DFT results

intermetallic MnCoPd3Ni3 (#99) (-1% [001] uniaxial strain) was studied in PBE, where its mean transverse normal strain equals 0.393 %.
GeTe (#216) was studied in LDA, where its E − E_rocksalt equals 371.5 meV/atom.
TaWS2Se2 (#156) (+1.5% [11-20] uniaxial strain) was studied in optB88-vdW, where its theoretical band gap E_g equals 0.00 eV.
the hafnium zirconium titanium oxide HfZr2TiO8 (#115) was studied in PBEsol+U, where its volume equals 10.8 Å³/atom.
rock-salt InN (Fm-3m) was studied in LAK, where its volume equals 13.0 Å³/atom. Experiment gives InN (P63mc) a volume of 15.39 Å³/atom (diffraction).
Within SevenNet-l3i5 (machine-learned potential), the iron cobalt boride Fe3CoB4 (#6) is found to have a volume of 8.0 Å³/atom.
Sn3Sb4 (P63/m) was studied in PET-MAD-S 1.6 (machine-learned potential), where its B_0 equals 15 GPa.
Within PBEsol, B2 NbRu is found to have a volume of 15.5 Å³/atom. Experiment gives it a volume of 16.14 Å³/atom (diffraction).
Within GW (G₀W₀@PBE), Ca2TiSiO6 (#123) is found to have a theoretical minimum direct band gap of 4.370 eV.
Within PBE, intermetallic W4Mo3 (#12) (-0.75% [001] uniaxial strain) is found to have a theoretical band gap E_g of 0.00 eV.
Mg2HfSiO6 (#9) was studied in HSE06@PBE, where its theoretical minimum direct band gap equals 6.635 eV.
Within LDA, InGa7Te3Se5 (#156) is found to have a volume of 26.4 Å³/atom.
Within PW91, the rhenium molybdenum oxide Re2MoO9 (#65) is found to have a heat of formation of -1.76 eV/atom.
ZnTeO4 (#13) was studied in PBEsol, where its reciprocal of the direction-averaged inverse hole effective mass equals 1.443 m_e.
the strontium aluminum zirconium oxide SrAl6ZrO12 (#5) (-2% (100) biaxial strain) was studied in r2SCAN, where its theoretical minimum direct band gap equals 4.048 eV.
Within PBE, the titanium chromium germanide TiCr2Ge6 (#21) (-3% (001) biaxial strain) (remark: doubtful) is found to have an average DOS within approximately ±0.2 eV of the Fermi level of 0.326 states/eV per atom and a spin polarization ratio near the Fermi energy of -33.95 %.